Simulation summary

compound & symmetry & case & theory & remark & result & expt. \\
\hline
Mg4ZnO5 & R-3m & Cl substituting for O (site 3 of 3), 1 in 20 & r2SCAN & doubtful: it includes the strain energy of another functional's geometry & substitution energy E$_{sub}$ 6.16 eV & - \\
WRuSi & P31m & Ge substituting for Si (3-fold site), 1 of 9 replaced & PBEsol & - & substitution energy E$_{sub}$ 1.11 eV & - \\
CuAu-ordered Ga$_2$AsP & - & - & GFN1-xTB (tight binding) & - & bulk modulus B 63 GPa & - \\
MgZn2Cd3O6 & Cm & - & PBE+D3 & - & theoretical band gap E$_g$ 0.33 eV & - \\
θ-tantalum mononitride & P$\bar{6}$m2 & (11$\bar{2}$0) slab, slab thickness = 7.3 Å & PW91 & - & work function 4.04 eV & TaN (phase not stated): work function = 4.3 eV (film, approximate, gate metal) \\
iron diantimonide (FeSb$_2$) & Pnnm & (001) slab, slab thickness = 6.2 Å & PET-OMat-S (machine-learned potential) & - & surface energy σ 0.91 J m⁻² & - \\
Na2PdC2 & P-3m1 & (11-20) surface, 8.9 Å film & r2SCAN & - & electron affinity (EA) 2.90 eV & - \\
RuGeO$_4$ & Cmmm & (010) slab, slab thickness = 12.7 Å & PBEsol & - & surface energy σ 1.41 J m⁻² & - \\
VTaC2 & P4/mmm & neutral N interstitial, 32-atom cell, from the pure elements & r2SCAN+D3(BJ)+SOC & - & formation energy 4.03 eV & - \\
YScTa$_2$O$_8$ & P2 & Hf substituting for Sc, 1 of 4 replaced & SevenNet-0+D3(BJ) (machine-learned potential) & - & substitution energy E$_{sub}$ 0.09 eV & - \\
NiCu$_4$ & C2/m & - & PET-OMat-S (machine-learned potential) & - & ΔE$_f$ 0.00 eV atom⁻¹ & - \\
CuGaW$_2$O$_8$ & P2 & P substituting for O (site 4 of 4), 1 of 16 replaced & BLYP & doubtful: the moment doesn't fit the electron count, so bands are partly filled on this k-mesh & total spin moment m$_s$ of the cell 0.737 μB; maximum spin magnetic moment on a single atom 0.337 μB & - \\
TiVW$_2$N$_2$ & Imm2 & (100) slab, slab thickness = 6.3 Å & PBE & - & near-Fermi-level density of states (DOS, window half-width ≈ 0.2 eV) 0.749 states/eV per atom & - \\
CoPdGe & P4/nmm & (100) slab, slab thickness = 5.4 Å & r2SCAN & doubtful & work function 4.61 eV & - \\
rocksalt titanium mononitride & - & Zr substituting for Ti, 1 of 16 replaced & LDA & doubtful & substitution energy E$_{sub}$ 0.56 eV & - \\
Au$_3$CuSn$_4$ & C2/m & (100) slab, slab thickness = 16.2 Å & PBEsol & - & theoretical band gap E$_g$ 0.00 eV & - \\
SnGeSeTe & P2$_1$/m & - & rev-vdW-DF2 & - & effective mass of electrons 0.19 m_e & - \\
SnSi$_{13}$ & R3 & Co substituting for Si (site 4 of 5), 1 of 26 replaced & r2SCAN & - & substitution energy E$_{sub}$ 1.87 eV & - \\
Sr$_2$CN$_2$Cl$_2$ & C2/m & (010) slab, slab thickness = 6.3 Å & PBEsol & - & surface energy σ 0.46 J m⁻² & - \\
rutile nickel difluoride & - & Ga substituting for Ni, 1 of 8 replaced & PBEsol & - & a-axis lattice constant 4.658 Å; lattice parameter c 3.061 Å; volumetric strain based on volume per atom 1.955 % & - \\
B20 rhodium monosilicide & P2$_1$3 & - & PBE & - & theoretical energy separation between the highest filled and lowest empty states 0.000 eV & - \\
YScInN$_3$ & P3m1 & (11$\bar{2}$0) slab, slab thickness = 5.0 Å & PBE & - & surface energy σ 2.11 J m⁻² & - \\
3C-SiC & F-43m & Ge substituting for C, 1 in 16 & HSE06 & - & theoretical largest energy gap near the Fermi level 1.171 eV; theoretical energy separation between the highest filled and lowest empty states 1.171 eV & undoped SiC (F-43m): band gap = 2.3 eV \\
CsCl-type LiAg & - & (110) slab, slab thickness = 11.1 Å & r2SCAN+D3(BJ) & - & near-Fermi-level density of states (DOS, window half-width ≈ 0.2 eV) 0.287 states/eV per atom & - \\
monoclinic zirconium oxide & P2$_1$/c & - & PBEsol & - & ΔE$_f$ -3.57 eV atom⁻¹ & formation enthalpy = -1080 kJ/mol (monoclinic, 298 K) \\
PbSi$_3$C$_3$Sn & R3m & freestanding sheet, 1-layer slab & rev-vdW-DF2 & - & near-Fermi-level density of states (DOS, window half-width ≈ 0.2 eV) 0.233 states/eV per atom & - \\
ZrSnS$_4$ & P2/m & freestanding sheet, thickness of 4 layers & PBEsol & - & work function 6.46 eV & - \\
BaSr$_2$O$_3$ & P$\bar{3}$m1 & (10$\bar{1}$0) slab, slab thickness = 6.4 Å & PBEsol & - & electron affinity (EA) 1.15 eV & - \\
RuNi & - & film, in (100) orientation,, slab thickness ca. 8 Å, Miller indices {111} in the underlying cubic lattice, Cu substitution at the outermost Ni positions & LDA & - & near-Fermi-level density of states (DOS, window half-width ≈ 0.2 eV) 1.089 states/eV per atom & - \\
In$_3$As$_2$Sb & P3m1 & (11$\bar{2}$0) slab, slab thickness = 8.8 Å & PBEsol & - & average nearest-neighbour interatomic distance 2.656 Å; geometric slab thickness excluding atomic radii 7.670 Å; separation of the closest pair of atoms 2.613 Å & - \\
As$_4$SeS$_5$ & Cm & - & PBE+D3(BJ) & - & mean interatomic distance between selenium and its 3 nearest neighbouring atoms 2.585 Å; mean interatomic distance between sulfur and its 3 nearest neighbouring atoms 2.513 Å & - \\
BiVP$_2$Br$_2$ & Pm & freestanding sheet, thickness of 2 layers & HSEsol & - & net spin moment 0.09 μ_B/atom & - \\